DFT results

AlN [F-43m] | PBE | static dielectric constant: 8.4; vs experiment: AlN (F-43m): static permittivity = 8.07 (film, from the ellipsometric dielectric function)
Pb2SnI6 [P-3m1] | r2SCAN+rVV10 | bulk modulus: 14 GPa
ordered MgS0.875Se0.125 [P3m1], uniaxially strained by -1% along [0001] | HSE06@PBE | computed smallest direct gap: 3.794 eV
YSbGa4Al2N8 [I-4m2] | rSCAN | density of states within about 0.4 eV of the Fermi level: 0.106 states/eV per atom
hexagonal close-packed Ag | SevenNet-0 (machine-learned potential) | volume: 18.1 Å³/atom; vs experiment: volume = 17.81 Å³/atom (diffraction)
Sn2SiGeO8 [Pmmm], -0.5% uniaxial strain along [100] | rigid-ion Morse (force field) | energy relative to the unstrained cell: 0.302 meV/atom | uniaxial stress, positive in tension: -1.855 GPa
BiAlO3 [R-3c] | PBE+D3 | mean electron effective mass: 0.47 m_e
BaSrTi2O6 [Fm-3m], +3% uniaxial strain along [111], other dimensions held | PBEsol | mean distance to the nearest neighbour: 2.145 Å | shortest distance from Ba to its first shell of neighbours: 2.781 Å | longest distance from Ba to its first shell of neighbours: 2.836 Å
WMoSeTe3 [P3m1], -1.5% biaxial strain in the (0001) plane | rev-vdW-DF2 | energy relative to the unstrained cell: 5.973 meV/atom | mean in-plane stress, positive in tension: -2.644 GPa
NbSn2 [Fddd], uniaxially strained by -2.4% along [001] | PBEsol | density of states within about 0.4 eV of the Fermi level: 0.515 states/eV per atom | energy relative to the unstrained cell: 6.591 meV/atom | uniaxial stress, positive in tension: -3.927 GPa
ordered BiTe0.5Se0.5 [P3m1] | r2SCAN (remark: doubtful: it includes the strain energy of another functional's geometry) | formation energy: -0.28 eV/atom
NbTiS4 [P-6m2], applied [11-20]–[1-100] shear of +2.25% | PBE+D3(BJ) | density of states within about 0.2 eV of the Fermi level: 0.533 states/eV per atom | energy relative to the unstrained cell: 1.734 meV/atom | shear stress: 1.313 GPa
Zr6CN5 [C2/m] | PBEsol | volume: 12.0 Å³/atom
MoSiC2 [P63mc] | LDA (remark: doubtful: it includes the strain energy of another functional's geometry) | formation energy: 0.30 eV/atom
ordered In0.75Ga0.25N [P3m1] | r2SCAN+rVV10 | computed band gap: 0.26 eV
Cr2AlB2 MAB phase | AM05 | computed band gap: 0.00 eV
SiCO4 [P21], +1.6% (010) biaxial strain | PBEsol | energy relative to the unstrained cell: 2.756 meV/atom | mean in-plane stress, positive in tension: 2.514 GPa
Ta4VN5 [P-6m2], +0.8% (0001) biaxial strain | SCAN | density of states within about 0.2 eV of the Fermi level: 0.055 states/eV per atom | energy relative to the unstrained cell: 2.985 meV/atom | mean in-plane stress, positive in tension: 6.247 GPa
LuNbO4 [P21] | PBE | density: 7.666 g/cm³ | mean distance to the nearest neighbour: 2.020 Å | lattice constant a: 5.195 Å | lattice constant b: 5.191 Å | lattice constant c: 5.398 Å | β of the conventional cell: 98.95 °
PbZrO3 [Pnma] | MACE-MPA-0+D3(BJ) (machine-learned potential) | formation energy: -2.65 eV/atom
tetragonal BiOI [P4/nmm], +1.6% (001) biaxial strain | PBE+D3(BJ) | energy relative to the unstrained cell: 4.537 meV/atom | mean in-plane stress, positive in tension: 1.899 GPa
MnFePt6 [P4/mmm], +1% (001) biaxial strain | PBE | strain normal to the (001) plane: -1.148 %
RbV3TaO9 [Pmn21] | PBE+U | net magnetic moment: 0.21 μB/atom
TiGaSb [Fdd2], applied [001]–[010] shear of +2.25% | PBEsol | mean distance to the nearest neighbour: 2.726 Å | shortest distance from Ti to its first shell of neighbours: 2.714 Å | longest distance from Ti to its first shell of neighbours: 3.505 Å
ZnO [F-43m], ε_biax = +3% in the (111) plane, all other strains zero | r2SCAN | hole mass (harmonic mean over directions): 0.546 m_e | energy relative to the unstrained cell: 21.64 meV/atom | mean in-plane stress, positive in tension: 9.357 GPa; vs experiment: unstrained ZnO (wurtzite, P63mc): hole mass = 0.59 m_e (single value)
W3ReS5Se3 [P3m1] | PBE+D3(BJ) | formation energy: -0.66 eV/atom
high-temperature clinoenstatite (MgSiO3) [C2/c] | HSE06@PBE | computed smallest direct gap: 6.446 eV; vs experiment: MgSiO3 (enstatite, Pbca): band gap = 8.8 eV (300 K, normal-incidence specular reflectance)
rutile HfO2 | PBE | computed smallest direct gap: 3.895 eV; vs experiment: HfO2 (phase not stated): smallest direct gap = 5.9 eV
InOCl, 2D slab, in-plane ε_xx = ε_yy = +2.4% | optB88-vdW | computed smallest direct gap: 2.475 eV
RhCo3 [Cmmm], +0.8% (010) biaxial strain | revPBE | computed band gap: 0.00 eV
InGaAlSb3 [P3m1] | PBEsol | density: 5.180 g/cm³ | mean distance to the nearest neighbour: 2.684 Å | lattice constant a: 4.430 Å | lattice constant c: 10.88 Å | mean distance from the Sb site to its 4 nearest neighbours: 2.716 Å
YScAl2As4 [R-3m] | PET-OMAD-S (machine-learned potential) | formation energy: -0.81 eV/atom